Simulation summary

According to r2SCAN meta-GGA, CsNbB2O6 (Pmn2_1) has a refractive indices for light polarised (along a) of 1.803, a refractive indices for light polarised (along b) of 1.758 and a refractive indices for light polarised (along c) of 1.833.
According to r2SCAN meta-GGA, Dy3WO6(BO3) (P6_3) has a refractive indices for light polarised (across c) of 2.021 and a refractive indices for light polarised (along c) of 2.049.
At the r2SCAN and r2SCAN+rVV10 level, SrMg2BiSb (P3m1) shows a refractive indices for light polarised (across c) of 3.048 and a refractive indices for light polarised (along c) of 3.047.
At the r2SCAN and r2SCAN+rVV10 level, In4Se3S (P63mc) shows a refractive indices for light polarised (across c) of 2.665 and a refractive indices for light polarised (along c) of 2.569.
At the r2SCAN meta-GGA level, PtP2S6 (C2) shows a refractive indices for light polarised (at θ = 1° from z and φ = 0° from x) of 2.285, a refractive indices for light polarised (at θ = 89° from z and φ = 180° from x) of 3.158 and a refractive indices for light polarised (along b) of 3.173.
According to r2SCAN meta-GGA, AgMg2InSe4 (I-42m) has a refractive indices for light polarised (across c) of 2.376 and a refractive indices for light polarised (along c) of 2.344.
At the r2SCAN meta-GGA level, BaZnTe2O7 (Ama2) shows a refractive indices for light polarised (along a) of 2.011, a refractive indices for light polarised (along b) of 1.871 and a refractive indices for light polarised (along c) of 2.093.
According to r2SCAN meta-GGA, ZnGaAlTe4 (I-4) has a refractive indices for light polarised (across c) of 2.848 and a refractive indices for light polarised (along c) of 2.870.
According to r2SCAN meta-GGA, magnesium indate (MgIn2O4) (P4_122) has a refractive indices for light polarised (across c) of 2.005 and a refractive indices for light polarised (along c) of 2.002.
According to r2SCAN and r2SCAN+rVV10, ordered SnTe0.25S0.75 (Pm) has a refractive indices for light polarised (at θ = 12° from z and φ = 0° from x) of 3.775, a refractive indices for light polarised (at θ = 78° from z and φ = 180° from x) of 3.856 and a refractive indices for light polarised (along b) of 4.073.
At the r2SCAN meta-GGA level, β-silver gallate shows a refractive indices for light polarised (along a) of 2.161, a refractive indices for light polarised (along b) of 2.194 and a refractive indices for light polarised (along c) of 2.199.
At the r2SCAN meta-GGA level, ordered CdSe0.75S0.25 (Pmn2_1) shows a refractive indices for light polarised (along a) of 2.467, a refractive indices for light polarised (along b) of 2.465 and a refractive indices for light polarised (along c) of 2.486. In experiments on CdSe0.75S0.25 (alloy, P63mc), the refractive index is 2.38 (film, transmission).
According to r2SCAN meta-GGA, beta-gallium oxide hydroxide has a refractive indices for light polarised (along a) of 1.905, a refractive indices for light polarised (along b) of 1.918 and a refractive indices for light polarised (along c) of 1.904. In the lab, GaO(OH) (orthorhombic, Pnma) shows a refractive index of 1.84 (single value). In the lab, GaO(OH) (Pnma) shows a refractive index of 1.827 (at 589 nm).
At the r2SCAN meta-GGA level, Sr2ZnAsP (Cmc21) shows a refractive indices for light polarised (along a) of 2.963, a refractive indices for light polarised (along b) of 2.897 and a refractive indices for light polarised (along c) of 2.985.
At the r2SCAN meta-GGA level, Ca2BiVO6 (Cmc21) shows a refractive indices for light polarised (along a) of 1.898, a refractive indices for light polarised (along b) of 1.922 and a refractive indices for light polarised (along c) of 2.063.
At the r2SCAN meta-GGA level, silicon ditelluride (SiTe2) (I-42d) shows a refractive indices for light polarised (across c) of 2.861 and a refractive indices for light polarised (along c) of 2.837.